Calculated properties

rhombohedral Ga₄Al₃As₇ (No. 146), P = 2 GPa by PET-MAD-S 1.6 (machine-learned potential) => cell volume per atom 22.2 Å³ per atom
ZrTi3O8 (Pm), +2.4% uniaxial strain along [010], other dimensions held by SG4 (remark: doubtful) => conduction-band effective mass 2.48 m0
trigonal Hg₃SSe₂ (No. 156) by PBEsol => formation energy -0.18 eV per atom
orthorhombic Pb₂TiSnO₆ (No. 25), in the unit cell of Ba₂TiSnO₆ by r2SCAN => calculated E_gap 2.58 eV
tetragonal CoNi₃Ge₂ (No. 99), +0.8% equibiaxial strain in (001) by WC => density of states within about 0.2 eV of the Fermi energy 0.697 states/eV per atom
rock-salt NpS by HSE06 => net magnetization 2.01 μB per atom
MnCoGe (P63/mmc), -0.75% uniaxial strain along [11-20] by PBEsol => net magnetization 0.94 μB per atom [experimental value: unstrained MnCoGe (P63/mmc): net moment 0.927 μB/atom]
monoclinic Sr₂AuSbO₆ (No. 12), in the unit cell of Sr₂AuBiO₆ by r2SCAN => K0 90 GPa
hexagonal Y₃PdNiCuAl₃ (No. 174) by r2SCAN => cell volume per atom 19.0 Å³ per atom
hexagonal Ti₄AlC₂Se (No. 187) by WC => density of states within about 0.2 eV of the Fermi energy 0.272 states/eV per atom
cubic MgMoF₆ (No. 225) by MACE-MPA-0 (machine-learned potential) => wavenumber of the lowest-lying optical phonon at the Brillouin zone centre (negative if imaginary) -38.55 cm-1
wurtzite InN, +0.75% equibiaxial strain in (0001) by PBE0 (remark: doubtful: the step to a band edge, which was taken from another method's bands, may not hold here) => calculated E_gap 1.19 eV [experimental value: unstrained InN (P63mc): band gap 0.7 eV (approximate)]
cubic V₂CrFe (No. 225), in the unit cell of V₂MoFe by r2SCAN+rVV10 (remark: doubtful) => net magnetization 0.14 μB per atom
cubic BaGaO₃ (No. 221) by LDA => Poisson's ratio (Voigt–Reuss–Hill average) 0.353, longitudinal sound velocity vl (polycrystalline) 5.642 km/s, polycrystalline transverse sound velocity 2.692 km/s, Debye temperature ΘD from the average sound velocity 390.9 K
β-FeB by PBEsol+SOC => net magnetization 0.56 μB per atom [experimental value: saturation moment per atom 0.549 μB (powder, magnetometry)]
triclinic C₁₆H₄F₆P₂Se₂ (No. 2), P = 6 GPa by rVV10 => calculated lowest direct band-gap energy E_dir 1.104 eV
hexagonal Y₃RuGa₃Ge₂ (No. 189) by optB86b-vdW => density of states within about 0.2 eV of the Fermi energy 0.365 states/eV per atom
FeCo2PtN (P4/mmm), at 9 GPa by PBEsol => (V − V0)/V0 -3.172 %
AgBi2F8 (C2/m) by PBEsol (remark: without LO-TO splitting) => ω_max(Γ) 391 cm-1
monoclinic LiVBr₄ (No. 10), up-up-down spin configuration by HSE06 => largest atomic spin magnetic moment 1.859 μB, energy relative to the ferromagnetically initialized solution 2.454 meV per V atom
monoclinic Sn₂H₂Cl₄ (No. 14) by rVV10 => cell volume per atom 24.5 Å³ per atom
tetragonal RuNi₂Pt₂Pd (No. 107) by r2SCAN (remark: doubtful) => cell volume per atom 13.5 Å³ per atom
cubic Cs₂KAsF₆ (No. 225) by vdW-DF3-opt1 => Voigt–Reuss–Hill shear modulus 18.46 GPa, Hill-averaged Young's modulus 47.94 GPa, elastic stiffness constant C11 80.42 GPa, elastic stiffness constant C12 19.18 GPa, elastic stiffness constant C44 13.00 GPa
CoPtSi4 (P4/mmm) by PBEsol => wavenumber of the lowest-lying optical phonon at the Brillouin zone centre (negative if imaginary) 133.6 cm-1
tetragonal URhGa₅ (No. 123), uniaxial strain ∥ [100]: +0.8% by r2SCAN => wavenumber of the lowest-lying optical phonon at the Brillouin zone centre (negative if imaginary) 98.20 cm-1
Mg2CdBN3 (P63/mmc) by r2SCAN => wavenumber of the lowest-lying optical phonon at the Brillouin zone centre (negative if imaginary) 38.00 cm-1
trigonal Ga₃NP₂ (No. 156) by PBEsol => formation energy -0.25 eV per atom
C14H9I (Pnma), at 3 GPa by rVV10 (remark: doubtful) => conduction-band effective mass 0.97 m0
Al6PSb5 (Pmmm) by HSE06 => calculated E_gap 0.00 eV
triclinic SrCaMg₄Al₄N₈ (No. 1), +2.25% equibiaxial strain in (001) by HSE06+BSE => refractive index n at 589 nm with electron-hole interaction 2.362
monoclinic MnAg₈Cu₂ (No. 12) by r2SCAN => formation energy 0.07 eV per atom
LiBiO2 (P21/m) by rev-vdW-DF2 => K0 46 GPa